Computed values

Task: estimate the DFT (r2SCAN) result for Ba2Cu3CmO6 (P4/mmm, no. 123).
Answer: net magnetic moment 0.00 μB per formula unit

Task: estimate the DFT (r2SCAN) result for Na3AlP3O9N (P213, no. 198).
Answer: volume per atom 11.8 Å3/atom
When it is measured, the volume is 11.73 Å³/atom (293 K, diffraction).

Q: What does r²SCAN+rVV10 give for gallium niobate (I-4, no. 82)?
A: The theoretical bandgap energy is 5.50 eV.

Task: estimate the DFT (r2SCAN) result for Li3Cu2PtO6 (C2/m).
Answer: local magnetic moment on Cu 0.83 μ_B and local magnetic moment on Pt 0.07 μ_B